First-principles data

full-Heusler MnNi2Ge, +3% uniaxial strain along [001] / PBEsol / theoretical energy gap 0.00 eV
V3Sn (space group P6_3/mmc, hexagonal), on the lattice of Ti3Sn / PBE / average DOS within approximately ±0.2 eV of the Fermi level 1.416 states/eV per atom
Au2CuClBr2 (space group P3m1, trigonal) / PW91 (remark: doubtful: it includes the strain energy of another functional's geometry) / enthalpy of formation 0.01 eV/atom
Ba3Al3SiGe2 (space group R32), +4.5% biaxial strain in the (0001) plane / PET-MAD-S 1.6 (machine-learned potential) / strain energy per atom 37.96 meV atom⁻¹ / direction-averaged in-plane stress σ_ip (positive for tension) 4.296 GPa
B3 ZnO / PBEsol (remark: doubtful) / one-third of the trace of the high-frequency dielectric tensor 6.200 / n_∞ (orientational average) 2.490; vs measured: ZnO (P63mc): electronic permittivity 3.72, refractive index 2.02
HfMoN2 (space group P-3m1, trigonal) / PBE / enthalpy of formation -0.84 eV/atom
Ba3ZnCrO6 (space group R-3c, rhombohedral) / r2SCAN / largest local spin magnetic moment μ_spin 2.080 Bohr magnetons
A-type Y2O3 (space group P-3m1), +1% biaxial strain in the (10-10) plane / LDA / strain energy per atom 1.264 meV atom⁻¹ / direction-averaged in-plane stress σ_ip (positive for tension) 1.568 GPa
anatase TiO2 (space group I41/amd) / LDA (VWN) / theoretical minimum direct band gap 2.375 eV; vs measured: smallest direct gap 3.5 eV (anatase)
Cd3Mg4S4Se3 (space group R3m, rhombohedral), +2.4% biaxial strain in the (11-20) plane / LDA / harmonic mean of the directional hole effective masses 0.421 m_e
Na6PbO5 (space group I4mm) / PBE / theoretical energy gap 1.08 eV
Ca4Al2TaNbO12 (space group I4/mmm, tetragonal) / PBE (remark: doubtful) / CBM effective mass 0.42 m_e
Sc2RuBiO6 (space group R3, rhombohedral), +0.75% biaxial strain in the (0001) plane / PBE / average DOS within approximately ±0.2 eV of the Fermi level 0.495 states/eV per atom / spin polarization P close to the Fermi level -98.88 % / largest local spin magnetic moment μ_spin 0.602 Bohr magnetons / strain energy per atom 0.947 meV atom⁻¹ / direction-averaged in-plane stress σ_ip (positive for tension) 1.644 GPa
Mg2PI (space group R3m, rhombohedral), on the lattice of Mg2AsI / HSE06@PBE / theoretical minimum direct band gap 1.845 eV
BO2N, 2D slab, +1% uniaxial strain in its plane, at right angles to a shortest lattice vector / LDA (remark: doubtful) / E_vac − E_CBM 7.45 eV
MgCdTe2 (space group I-42d), +1% uniaxial strain along [001] / PBEsol / volume 33.8 Å^3/atom
Ta2O5 (space group Cmmm, orthorhombic) / PBE / enthalpy of formation -2.84 eV/atom; vs measured: Ta2O5 (phase not stated): formation enthalpy -488.8 kcal/mol (298 K, combustion calorimetry)
MgCu2ZnO4 (space group P3m1, trigonal) / SevenNet-0 (machine-learned potential) / shear modulus (VRH average) 23.90 GPa / VRH Young's modulus 67.21 GPa / elastic stiffness constant C11 166.1 GPa / elastic stiffness constant C12 116.8 GPa / elastic stiffness constant C13 94.20 GPa / elastic stiffness constant C33 140.3 GPa
ordered Cd0.8Hg0.2Se (space group I-4m2, tetragonal) / PBEsol / compression modulus 52 GPa
La2FeAlO6 (space group R-3, rhombohedral) / SevenNet-0 (machine-learned potential) / shear modulus (VRH average) 77.47 GPa / VRH Young's modulus 200.0 GPa / elastic stiffness constant C11 272.9 GPa / elastic stiffness constant C12 122.0 GPa / elastic stiffness constant C13 93.37 GPa / elastic stiffness constant C33 274.1 GPa
Ga2PAs (space group P3m1), P3m1 order with 17% unlike pairs / LDA / enthalpy of formation -0.36 eV/atom
stannite Cu2HgGeS4 (space group I-42m, tetragonal), +1.5% uniaxial strain along [110] / SevenNet-0+D3(BJ) (machine-learned potential) / volume 19.7 Å^3/atom; vs measured: unstrained Cu2HgGeS4 (I-42m): volume 19.84 Å³/atom (diffraction)
Ca2TiSnO6 (space group P4/mmm, tetragonal) / MACE-MPA-0 (machine-learned potential) / lowest zone-center optical phonon frequency (negative if imaginary) -217.0 1/cm
RuIrCo (space group Imm2, orthorhombic) / PBE / longest Co–X distance (X = first-shell neighbor) 2.676 Å